DFT results

crystal, space group, theory, result, measured
CuOsO3, R-3c, SevenNet-0 (machine-learned potential), VRH shear modulus G 34.75 GPa; isotropic Young's modulus in the Voigt–Reuss–Hill (VRH) scheme 98.68 GPa; C11 274.7 GPa; C12 208.0 GPa; C13 170.2 GPa; C33 226.6 GPa, -
theta-Al2Cu, I4/mcm, EAM (force field), mean atomic volume 14.7 Å^3/atom, volume 14.96 Å³/atom (diffraction)